{"compound": "Rb4Nb3SbO12", "space_group": "R-3m", "method": "r2SCAN", "heat of formation [eV per atom]": -2.43}
{"compound": "LaFe2Ge2", "space_group": "I4/mmm", "method": "LDA", "heat of formation [eV per atom]": -0.50}
{"compound": "Li5SrSi2", "space_group": "R-3m", "method": "r2SCAN", "heat of formation [eV per atom]": -0.25}
{"compound": "LuBi2S4Cl", "space_group": "C2/m", "method": "r2SCAN+rVV10", "heat of formation [eV per atom]": -1.19}
{"compound": "Th3IrGa2Al3", "space_group": "P-62m", "method": "r2SCAN", "heat of formation [eV per atom]": -0.75}
{"compound": "NiCuSn2", "space_group": "P63/mmc", "method": "r2SCAN", "heat of formation [eV per atom]": -0.10}
{"compound": "WP", "space_group": "P63/mmc", "method": "r2SCAN", "heat of formation [eV per atom]": -0.35}
{"compound": "Li2HgSnTe4", "space_group": "I-4", "method": "r2SCAN+rVV10", "heat of formation [eV per atom]": -0.55}
{"compound": "Sc2SnB2", "space_group": "P-6m2", "method": "r2SCAN", "heat of formation [eV per atom]": -0.75}
{"compound": "CeB2C", "space_group": "R-3m", "method": "r2SCAN", "heat of formation [eV per atom]": -0.60}
{"compound": "NaUTeO6", "space_group": "Cm", "system": "spin-paired calculation", "method": "r2SCAN", "heat of formation [eV per atom]": -2.16}
{"compound": "titanite (CaTiSiO5)", "space_group": "C2/c", "method": "r2SCAN", "heat of formation [eV per atom]": -3.32, "observed": "CaTiSiO5 (P21/c): formation enthalpy -3.3727 eV/atom (298 K)"}
{"compound": "Cs2SiTe3", "space_group": "C2/m", "method": "r2SCAN", "heat of formation [eV per atom]": -0.86}
{"compound": "Ni2Be4P", "space_group": "P4/mmm", "method": "r2SCAN", "heat of formation [eV per atom]": -0.22}
{"compound": "Ca4Hf5N8", "space_group": "P-3m1", "method": "r2SCAN+rVV10", "heat of formation [eV per atom]": -1.78}
{"compound": "Sr3TlAs3", "space_group": "Cm", "method": "r2SCAN", "heat of formation [eV per atom]": -1.03}
{"compound": "TaSeS2", "space_group": "P21/m", "method": "vdW-DF3-opt2", "heat of formation [eV per atom]": -0.84}
{"compound": "BaNiSn2Sb", "space_group": "I4mm", "method": "r2SCAN", "heat of formation [eV per atom]": -0.54}
{"compound": "NaPd3H4", "space_group": "Cmmm", "method": "r2SCAN", "heat of formation [eV per atom]": -0.14}
{"compound": "cubic Laves phase YAl2", "method": "r2SCAN", "heat of formation [eV per atom]": -0.58, "observed": "formation enthalpy -160 kJ/mol (give or take 0.026, at 298 K, by high-temperature Calvet calorimetry)"}
{"compound": "YAu2Zn", "space_group": "Fm-3m", "method": "r2SCAN", "heat of formation [eV per atom]": -0.66}
{"compound": "LaBeSi", "space_group": "P-6m2", "method": "PBE", "heat of formation [eV per atom]": -0.55}
{"compound": "RhPo2", "space_group": "Pa-3", "method": "r2SCAN", "heat of formation [eV per atom]": -0.24}
{"compound": "FeGeO3", "space_group": "P-1", "method": "r2SCAN", "heat of formation [eV per atom]": -1.61}